Calculated properties

Formula & Symmetry & System & Functional & Remark & Theoretical band gap [eV] & experiment \\
\hline
NiCd & Pnma, no. 62 & - & HSE06 & - & 0.00 & - \\
wolframite-type NiMoO4 & - & (010) biaxial strain, ε = +1% & HSE06 & not the ground state & 3.11 & unstrained NiMoO4 (P2/c): band gap 1.7 eV (polycrystal, 295 K, optical reflectance edge) \\
Hf2ZrIn & P4/mmm, no. 123 & - & TM & - & 0.00 & - \\
Zr2RhP & Amm2, no. 38 & - & HSE06 & - & 0.00 & - \\
PdPtGe & F-43m & - & SCAN & - & 0.00 & - \\
Cs2K2OAt2 & I4/mmm, no. 139 & - & HSE06 & - & 2.26 & - \\
ZnSbS & Pmn2_1, no. 31 & with the lattice vectors of CoSbS & HSE06 & - & 0.00 & - \\
YTaAl4 & F-43m, no. 216 & - & HSE06 & - & 0.00 & - \\
TiMoS3Se & P3m1, no. 156 & ε_[11-20] = +1.5%, uniaxial & HSE06+D3(BJ) & - & 0.00 & - \\
BaIrO2 & Cmcm & - & r2SCAN+D3(BJ) & - & 0.00 & - \\
ST12 Ge & - & +3.38% [110]/[001] shear strain & optB88-vdW & - & 0.37 & - \\
K2Ca2SbAs & P4mm, no. 99 & - & DD-r2SCANH & - & 2.76 & - \\